Computed values

We ran DFT-PBEsol on the (11-20) surface of wurtzite BeO (space group P63mc) (5.4 Å film) and found that its computed electronic band gap is 5.90 eV. In experiments on bulk BeO (wurtzite, P63mc), the band gap is 10.6 eV. When Mg substituting for Na (Mg_Na) (11-fold site) in hexagonal sodium antimonide (1-in-18 replacement) is calculated with DFT-PBEsol, the lattice parameter along the a axis is 5.302 Å, the average distance from the impurity site to the 11 nearest atoms is 3.327 Å and the volume change per atom is -0.421 %.